Formula; Symmetry; System; Method; Result; measured
SiO₂ (silica); #19; -; r2SCAN; hole mass (harmonic mean over directions) 1.857 m_e; -
RuCu₂O₅; #12; neutral Ru-on-Cu antisite (Ru_Cu) (4-fold site), 32-site supercell, all Δμ = 0 relative to the elemental phases; PBEsol; formation energy -0.5 eV; -
WP (tungsten phosphide); #187; -; PET-MAD-S 1.6 (machine-learned potential); "elastic constant C44 158.6 GPa; Poisson's ratio (Hill average) 0.280; longitudinal speed of sound in a polycrystal 5.897 km/s; transverse speed of sound in a polycrystal 3.259 km/s; elastic Debye temperature 443.2 K"; WP (Pnma): Debye temperature = 472 K (single crystal, calorimetric, low-temperature specific heat)
NiGe; P4/nmm; -; r2SCAN; density of states within about 0.4 eV of the Fermi level 0.319 states/eV per atom; -